[r2SCAN+rVV10] monoclinic Cu2HgGeSeS3 (Cm, No. 8): formation energy = -0.35 eV/atom
[r2SCAN+rVV10] orthorhombic SrRhP (Pnma, No. 62): density = 5.51 g/cm^3, formation energy with respect to competing phases = 116 meV atom⁻¹, cohesive energy per atom = 4.80 eV/atom, total density of states (TDOS) at E_F = 0.24 per eV per atom
[r²SCAN] orthorhombic SrAgIn4 (112) surface (Cmcm, No. 63): γ_surf = 0.58 J/m^2
[r2SCAN+rVV10] tetragonal V2In (I4/mmm, No. 139): bulk modulus B = 94 GPa
[r2SCAN with independent particles and HSE06's gap, at long wavelengths] alpha-samarium metaborate, gap: HSE06, wavelength: 589, thickness: 500: static refractive index in the independent-particle approximation = 1.731, independent-particle birefringence Δn in the long-wavelength limit = 0.066
[r2SCAN+rVV10, at 300 K with vibrations] α-Bi2O3 (P21/c): r2SCAN volume at 300 K including vibrational effects = 16.41 Å^3/atom [experiment: volume = 16.47 Å³/atom (diffraction)]
[r²SCAN] monoclinic Mn6O11(OH) (Cc, No. 9): bulk modulus B = 176 GPa
[HSEsol] LiInGe2Se6 (Cc): computed minimum direct band gap = 2.28 eV, bandgap calculated with spin–orbit coupling (SOC) = 2.21 eV, density = 4.54 g/cm^3, formation energy with respect to competing phases = 11 meV atom⁻¹
[Boltzmann equation in r2SCAN+U] triclinic Sr16Cu8O23 (P-1, No. 2): average frequency-normalised phonon broadening at 300 K at the r2SCAN+U level = 2.3 %
[r²SCAN] tetragonal Mn3Fe (001) surface (P4/mmm, No. 123): γ_surf = 1.99 J/m^2
[MPB, on r2SCAN with the gap of HSE06] K2GeAs2 (Ibam): shortest wavelength with anomalous dispersion in a waveguide = 993 nm
[HSE06] tetragonal BaCuSeF (P4/nmm, No. 129): computed minimum direct band gap = 2.61 eV, density = 6.00 g/cm^3, formation energy with respect to competing phases = -22 meV atom⁻¹ [experiment: optical gap = 3.0 eV (at about 300 K)]
[r²SCAN] orthorhombic ZrTaSb (Pnma, No. 62): ratio of the second-largest to the largest principal plasma energy = 0.97, total solar absorptance of a smooth, flat surface = 44 %, visible light transmittance of a film 10 nm thick = 23 %, negative of the ratio of the real to the imaginary part of the permittivity at 633 nm = 0.00, optical reflectance for 633 nm light = 54 %, reflectance difference between polarizations at 633 nm = 5 points
[r²SCAN] rhombohedral YHfN2 (10-17) surface (R-3m, No. 166): γ_surf = 1.83 J/m^2
[r2SCAN+rVV10] monoclinic Rb3TlO3 (P2_1/c, No. 14): computed energy band gap = 1.95 eV
[a fit to the RPA's screening (on r2SCAN's bands)] Ca2CdSb2 (Pnma): screening wave vector = 1.19 Å⁻¹